Simulation summary

Q: What does DD-r²SCANH with spin-orbit coupling give for 2H-MoS2?
A: The calculated band gap is 1.43 eV.

Task: estimate the GGA-PBEsol result for La2Co2AlGe (P4mm).
Answer: calculated band gap 0.00 eV

Q: What does HSE give for Rb4SiO4 (P42/nmc)?
A: The calculated band gap is 4.73 eV.

Task: estimate the DD-r²SCANH with spin-orbit coupling result for SrBiO2I (Cmmm).
Answer: calculated band gap 4.12 eV

Q: What does HSE give for ZnAl2Sb2I2 (P-4m2)?
A: The calculated band gap is 1.20 eV.

Q: What does HSE give for SrGaSiH (P3m1)?
A: The calculated band gap is 0.93 eV.

Q: What does HSE give for RbAs4O6Br (P6/mmm)?
A: The calculated band gap is 4.22 eV.

Q: What does r²SCAN give for PrCoGe (P4/nmm) (treated as non-magnetic) (remark: 4f levels left out)?
A: The calculated band gap is 0.00 eV.

Q: What does r²SCAN+rVV10 give for BaPS4 (P-1)?
A: The calculated band gap is 2.41 eV.

Q: What does HSE give for Cs2ZnCl4 (P21/m)?
A: The calculated band gap is 6.03 eV.

Task: estimate the r²SCAN+rVV10 result for Ba3NiIr (R3m).
Answer: calculated band gap 0.00 eV

Experimentally, CuScO2 (3-layer polytype, R-3m) has an optical gap of 3.88 eV (powder, UV-vis absorption spectra).
Q: What does GGA-PBEsol give for 2H-CuScO2?
A: The calculated band gap is 2.33 eV.